Simulation summary

Rh, at 10 GPa by r²SCAN → electronic density of states near the Fermi level (within about 0.2 eV) 1.182 states/eV per atom, Fermi velocity averaged over the Fermi surface 6.607 10⁵ m/s
MgAgSb [F-43m, cubic] by GGA-PBEsol → V/N 23 Å³ per atom; vs experiment: MgAgSb (I-4c2): volume = 22.27 Å³/atom (diffraction)
AgAl3 [P4/mmm, tetragonal] by DFT-LDA → V/N 16 Å³ per atom
B1 ZnO by GGA-PBEsol → theoretical band gap 0.9 eV; vs experiment: ZnO (phase not stated): band gap = 3.2 eV (probably optical gap)